When monoclinic Ag4CuNiSn2 [Pm] is calculated with MACE-MPA-0 (machine-learned potential), the lowest optical phonon frequency at Γ (imaginary shown as negative) is 53.16 1/cm.
We ran DFT (PBE) on cubic GeHfO3 [Pm-3m] and found that its lowest optical phonon frequency at Γ (imaginary shown as negative) is -219.0 1/cm.
We ran PET-OMat-S (machine-learned potential) on orthorhombic Cs2MgAsI [Ima2] and found that its lowest optical phonon frequency at Γ (imaginary shown as negative) is 24.09 1/cm.
When cubic TiTaMoAl [F-43m] is calculated with EAM (force field), the lowest optical phonon frequency at Γ (imaginary shown as negative) is 135.4 1/cm.
We ran MACE-MPA-0 (machine-learned potential) on tetragonal CsBiO2 [P4mm] and found that its lowest optical phonon frequency at Γ (imaginary shown as negative) is 67.60 1/cm.
When tetragonal B2Te5 [I4/m] is calculated with rev-vdW-DF2, the lowest optical phonon frequency at Γ (imaginary shown as negative) is 83.00 1/cm.
When a two-dimensional crystal of HfSSe (+0.8% in-plane biaxial strain) is calculated with DFT (PBEsol), the lowest optical phonon frequency at Γ (imaginary shown as negative) is 111.1 1/cm.
We ran Stillinger-Weber (force field) on 4H-ZnS [P6_3mc] and found that its lowest optical phonon frequency at Γ (imaginary shown as negative) is 56.85 1/cm.
We ran DFT-LDA on 3R-MoS2 [R3m] and found that its lowest optical phonon frequency at Γ (imaginary shown as negative) is 292.7 1/cm.
When GeZrO4 [P-4m2] is calculated with r2SCAN meta-GGA, the lowest optical phonon frequency at Γ (imaginary shown as negative) is -58.61 1/cm.
When CoCu3 [C2/m] is calculated with EAM (force field), the lowest optical phonon frequency at Γ (imaginary shown as negative) is 112.7 1/cm.
We ran DFT-LDA on rhombohedral BiSb3S6 [R3m] and found that its lowest optical phonon frequency at Γ (imaginary shown as negative) is 25.83 1/cm.
When cristobalite-type BPO4 [I-4] (+0.8% biaxial strain in the (001) plane) is calculated with DFT (PBEsol), the lowest optical phonon frequency at Γ (imaginary shown as negative) is 218.4 1/cm, the orientationally averaged electronic relative permittivity εr,∞ is 2.619, the directionally averaged long-wavelength refractive index is 1.618 and the optical anisotropy Δn (ne − no) is 0.003. Experimentally, unstrained BPO4 (I-4) has a size of the birefringence of 0.0056 (at 589 nm). Experimentally, unstrained BPO4 (high-cristobalite type, I-4) has a refractive index of 1.597 (at 589 nm, mean index). Experimentally, unstrained BPO4 (tetragonal I-4) has an electronic permittivity of 2.7 (single crystal, in the basal plane, 300 K, FTIR reflectivity).
We ran MACE-MPA-0 (machine-learned potential) on tetragonal YScGaN3 [I4mm] and found that its lowest optical phonon frequency at Γ (imaginary shown as negative) is -191.2 1/cm.
We ran PET-MAD-S 1.6 (machine-learned potential) on RhPt [R-3m] (-0.8% biaxial strain in the (0001) plane) and found that its lowest optical phonon frequency at Γ (imaginary shown as negative) is 126.7 1/cm.
We ran DFT (PBE) on cubic ordered Ge0.125Si0.875 [P-43m] (ε = +2% along [111], all other strain components zero) and found that its lowest optical phonon frequency at Γ (imaginary shown as negative) is 121.8 1/cm.
We ran PET-OMAD-S+D3(BJ) (machine-learned potential) on a two-dimensional crystal of BiSbSe3 and found that its lowest optical phonon frequency at Γ (imaginary shown as negative) is 46.46 1/cm.
We ran WC on LiPdSn2 [Fm-3m] (on the lattice of LiPdGa2) and found that its lowest optical phonon frequency at Γ (imaginary shown as negative) is 177.3 1/cm.
We ran DFT (PBEsol) on tetragonal Hf2GeSiO8 [I-4] and found that its lowest optical phonon frequency at Γ (imaginary shown as negative) is 139.5 1/cm.
We ran DFT (PBE) on cubic TiAl2 [Fm-3m] and found that its lowest optical phonon frequency at Γ (imaginary shown as negative) is 228.9 1/cm.
When RbCl [Pm-3m] (-0.5% biaxial strain in the (110) plane) is calculated with DFT (PBEsol), the lowest optical phonon frequency at Γ (imaginary shown as negative) is 101.0 1/cm and the orientationally averaged electronic relative permittivity εr,∞ is 2.761. In experiments on unstrained RbCl (Fm-3m), the electronic permittivity is 2.18 (square of refractive index).
When Ge2SnTiO6 [R3m] is calculated with MACE-MPA-0 (machine-learned potential), the lowest optical phonon frequency at Γ (imaginary shown as negative) is -25.51 1/cm.
When CdSiP2 [I-42d] is calculated with r2SCAN meta-GGA, the lowest optical phonon frequency at Γ (imaginary shown as negative) is 69.37 1/cm.
We ran PET-OMat-S (machine-learned potential) on tetragonal RuRhAl [I4mm] and found that its lowest optical phonon frequency at Γ (imaginary shown as negative) is 124.6 1/cm.
We ran DFT (PBE) on L10 NiFe [P4/mmm] (-1.5% uniaxial strain along [001]) and found that its lowest optical phonon frequency at Γ (imaginary shown as negative) is 207.5 1/cm.
When A-type Lu2O3 is calculated with DFT (PBEsol), the lowest optical phonon frequency at Γ (imaginary shown as negative) is 100.9 1/cm.
We ran PET-OMat-S (machine-learned potential) on tetragonal ordered AlP0.8As0.2 [I-4] (fixed Al5P4Sb cell) and found that its lowest optical phonon frequency at Γ (imaginary shown as negative) is 140.7 1/cm.
We ran PET-OMat-S (machine-learned potential) on tetragonal Li2TaAsO6 [P4/m] and found that its lowest optical phonon frequency at Γ (imaginary shown as negative) is -220.7 1/cm.
We ran DFT (PBE) on rutile NiF2 (remark: doubtful) and found that its lowest optical phonon frequency at Γ (imaginary shown as negative) is 104.3 1/cm.
When AlN (-1.5% (11-20) biaxial strain) is calculated with DFT (PBE), the lowest optical phonon frequency at Γ (imaginary shown as negative) is 236.6 1/cm, the orientationally averaged electronic relative permittivity εr,∞ is 4.505 and the directionally averaged long-wavelength refractive index is 2.123. Experimentally, unstrained AlN (P63mc) has an electronic permittivity of 4.6. Experimentally, unstrained AlN (wurtzite, P63mc) has a refractive index of 2.15 (300 K, infrared).
When a two-dimensional crystal of P is calculated with DFT (PBE), the lowest optical phonon frequency at Γ (imaginary shown as negative) is 138.8 1/cm.
We ran DFT-LDA on orthorhombic Ga3AlAs3Sb [Pmm2] and found that its lowest optical phonon frequency at Γ (imaginary shown as negative) is 54.82 1/cm.